Calculated properties

NpP (space group P63/mmc) / DFT (PBEsol) / density 10.48 g/cm³ / mean distance to the nearest neighbour 2.774 Å / lattice constant a 4.032 Å / lattice constant c 6.035 Å / shortest distance from Np to another atom 2.774 Å
Cu<sub>3</sub>P (space group No. 221) / r2SCAN meta-GGA / volume 20 Å³ per atom [experiment: Cu3P (P63cm): volume = 12.61 Å³/atom (diffraction)]
TaFeGa<sub>5</sub> (space group No. 123) / PET-OMat-S (machine-learned potential) / formation energy -0.1 eV per atom
Mn<sub>3</sub>Ge (space group No. 221), uniaxial strain ε = +1.5% along [001] / PET-OMat-S (machine-learned potential) / volume 12 Å³ per atom
Hf<sub>3</sub>VCo<sub>4</sub> (space group No. 123) / MACE-MPA-0 (machine-learned potential) (remark: without LO-TO splitting) / highest zone-center phonon frequency 196 cm⁻¹
NbCo2Si (space group Fm-3m) / r2SCAN meta-GGA / density of states within about 0.2 eV of the Fermi level 0.346 states/eV per atom / mean Fermi velocity 4.391 10⁵ m/s / spin polarisation near the Fermi level 76.99 % / largest spin moment on one atom 1.396 μB
Au<sub>6</sub>Sn<sub>5</sub> (space group No. 15), (001)-plane biaxial strain: -0.75% / HSE06 hybrid DFT / calculated band gap 0.0 eV
Ba4AgGaO6 (space group Cmcm), at 20 GPa / r2SCAN meta-GGA / lattice constant a 12.92 Å / lattice constant b 5.374 Å / lattice constant c 10.41 Å / density 7.561 g/cm³ / mean distance to the nearest neighbour 2.134 Å / mean distance from the Ga site to its 4 nearest neighbours 1.879 Å
Ag<sub>2</sub>HgSiSeTe<sub>3</sub> (space group No. 8), Cm chemical order, 67% hetero-pairs / HSE06 hybrid DFT / calculated band gap 0.9 eV
Pu<sub>4</sub>SeS<sub>3</sub> (space group No. 221), (001)-plane biaxial strain: +1.6% / SevenNet-l3i5 (machine-learned potential) / volume 23 Å³ per atom
InBi (space group P4/nmm), +2.4% biaxial strain in the (110) plane, other dimensions held / WC (remark: doubtful: the k-mesh, or the interpolation on it, may be too coarse) / density of states within about 0.2 eV of the Fermi level 0.285 states/eV per atom / mean Fermi velocity 5.378 10⁵ m/s
monoclinic Nb<sub>12</sub>WO<sub>33</sub> / RS-DDH / calculated smallest direct gap 3.882 eV
Sn2Ge3S2Se3 (space group R3m) / r2SCAN-L (remark: doubtful: it includes the strain energy of another functional's geometry) / formation energy -0.3 eV per atom
PbSnS<sub>2</sub> (space group No. 38), (001)-plane biaxial strain: +2% / HISS (remark: doubtful: the k-points may have missed a band edge, or a crossing of bands) / calculated band gap 1.6 eV [experiment: unstrained PbSnS2 (Pnma): optical gap = 1.05 eV]
PtAuAg<sub>10</sub> (space group No. 8), uniaxial strain ε = -0.8% along [010] / EAM (force field) / energy relative to the unstrained cell 0.514 meV/atom / uniaxial stress, positive in tension -1.226 GPa
Pb<sub>3</sub>Au<sub>2</sub>Zn<sub>2</sub>P<sub>4</sub> (space group No. 164), +1.2% shear deformation between [11-20] and [0001] / r2SCAN meta-GGA / density of states within about 0.4 eV of the Fermi level 0.179 states/eV per atom / energy relative to the unstrained cell 0.267 meV/atom / shear stress 0.340 GPa